Zr3Ta2BeSi3 (space group P63/mcm), no spin by DFT-r2SCAN → bulk modulus B_0 170 GPa
Be2ZnN2 (space group Amm2) by DFT-HSE06 → calculated direct band gap 3.36 eV, crystallographic density D_x 4.03 g/cc
LiH2AsO4 (space group P42cm) by r²SCAN+rVV10 → atomic volume 10.5 Å³ per atom; vs expt.: LiH2AsO4 (Pna21): volume 11.31 Å³/atom (diffraction)
PtIr2Mg5 (space group I4/mcm) by DFT-r2SCAN → crystallographic density D_x 8.12 g/cc, signed distance to the hull of all other phases (positive above) 95 meV atom⁻¹, crystal binding energy relative to isolated atoms 3.97 eV per atom, D(E_F) 0.34 per eV per atom